Calculated properties

hexagonal tantalum diboride | HSE06 | calculated band gap: 0.00 eV; vs measured: band gap 0 eV (metallic, no gap)
hexagonal Ga1 Ge1 Na1 [P6_3/mmc] | r2SCAN | V/N: 23.3 A^3/atom
rhombohedral C1 Cu1 Nb2 [R-3m] | SevenNet-0 (machine-learned potential) | enthalpy of formation: -0.31 eV/atom
wurtzite AlN [P63mc] | r2SCAN | calculated band gap: 4.88 eV; vs measured: band gap 6.1 eV (wurtzite, single crystal, 1.7 K, optical reflectance plus estimated exciton binding energy)
InHgBi2As2 [Pm], on the lattice of CdHgBi2As2 | HSE06 | DOS within ~0.2 eV of E_F: 0.408 states/eV per atom
trigonal Ge1 Si5 [P3m1], 1 GPa | M11 | calculated band gap: 5.06 eV
hexagonal Cu2 Ga3 La1 [P6/mmm] | PET-OMat-S (machine-learned potential) | V/N: 17.7 A^3/atom
tetragonal Al1 Bi1 O2 S1 [P4mm] | BEEF-vdW (remark: without LO-TO splitting) | highest phonon wavenumber at q = 0 (without LO–TO splitting): 544 cm-1
rhombohedral Cs1 O8 Rb1 Se2 Sr1 [R3m] | MACE-MPA-0 (machine-learned potential) | V/N: 18.1 A^3/atom
tetragonal K1 Li1 Mg1 S2 [I-4m2] | r2SCAN | m_e*: 0.32 m_e
Mg2PtCu [P4/mmm] | r²SCAN+SOC | V/N: 15.3 A^3/atom
P2Se [P21/m] | PET-MAD-S 1.6+D3(BJ) (machine-learned potential) (remark: without LO-TO splitting) | highest phonon wavenumber at q = 0 (without LO–TO splitting): 418 cm-1
Mg2Au2Al [C2/m] | EAM (force field) (remark: doubtful: it relaxed to a cell whose proportions differ from the given one's by over 8%) | maximum phonon frequency at Γ (simulation cell): 272.7 cm-1
trigonal As1 In4 N3 [P3m1] | r2SCAN (remark: doubtful: the k-mesh, or the interpolation on it, may be too coarse; without LO-TO splitting) | highest phonon wavenumber at q = 0 (without LO–TO splitting): 540 cm-1
orthorhombic C2 Hf1 Ta2 [Immm] | PBEsol | enthalpy of formation: -0.75 eV/atom
monoclinic germanium ditelluride [P2_1/c], 1.5 GPa | rVV10 | DOS within ~0.4 eV of E_F: 0.367 states/eV per atom
rhombohedral Al1 Cd2 Zn3 [R-3m] | PBEsol (remark: without LO-TO splitting) | highest phonon wavenumber at q = 0 (without LO–TO splitting): 294 cm-1
CaCo2O6 [P-31m], +2.25% uniaxial strain along [11-20] | PET-OMat-S (machine-learned potential) | strain energy per atom: 2.163 meV atom⁻¹ | σ (uniaxial, tension positive): 2.650 GPa
orthorhombic Ca1 Mg2 S2 Se1 [Immm] | ωB97X (remark: doubtful: it includes the strain energy of another functional's geometry) | ΔE_mix vs. Immm CaMg2S3 and Immm CaMg2Se3: 5.627 meV atom⁻¹
Sn2O3 [P21/c], -2.25% biaxial strain in the (001) plane | PET-OMAD-S (machine-learned potential) | V/N: 13.5 A^3/atom
orthorhombic S1 Se1 Te2 Zn4 [Amm2] | LDA | m_e*: 0.11 m_e
cubic Ag3 Li1 Se4 Ti1 [P-43m] | r²SCAN+D3(BJ)-ATM | static k value: 11.2
trigonal Pt2 Rh1 Sn2 [P-3m1], fixed RhPt2Ga2 cell | SevenNet-l3i5 (machine-learned potential) | lowest zone-center optical phonon frequency (negative if imaginary): 74.46 cm-1
CrB-type YGe [Cmcm], -1.2% axial strain in the [100] direction | PBEsol | DOS within ~0.2 eV of E_F: 0.510 states/eV per atom | Fermi velocity averaged over the Fermi surface: 4.513 10⁵ m/s | strain energy per atom: 1.248 meV atom⁻¹ | σ (uniaxial, tension positive): -1.472 GPa
orthorhombic Ga1 S1 Se1 [Pmna] | PBEsol (remark: doubtful: it relaxed to a cell whose proportions differ from the given one's by over 8%; without LO-TO splitting) | highest phonon wavenumber at q = 0 (without LO–TO splitting): 396 cm-1
cubic Nb2 Ru1 Ta1 [F-43m] | HSEsol | calculated band gap: 0.00 eV
tetragonal Au1 Bi1 O4 [I-4] | HSE06 | V/N: 16.4 A^3/atom
InGa2Te2Se [Cm] | r²SCAN+D3(BJ) | mean Te–neighbor distance (3 nearest neighbors): 2.720 Å
Ag3AuTeSe [R3], -1.6% biaxial strain in the (0001) plane | r2SCAN (remark: without LO-TO splitting) | highest phonon wavenumber at q = 0 (without LO–TO splitting): 191 cm-1
Ir2Au [I4/mmm] | optB88-vdW | DOS within ~0.2 eV of E_F: 1.128 states/eV per atom | Fermi velocity averaged over the Fermi surface: 3.498 10⁵ m/s
CdAl2S4 [P-42m] | LDA (VWN) | calculated band gap: 2.08 eV; vs measured: CdAl2S4 (I-4): optical gap 3.94 eV (assuming a direct transition, at 85 K, from optical transmittance and reflectance, on a single crystal)
monoclinic Ag1 Pd1 Pt1 S3 [C2/m] | r²SCAN+SOC | enthalpy of formation: -0.39 eV/atom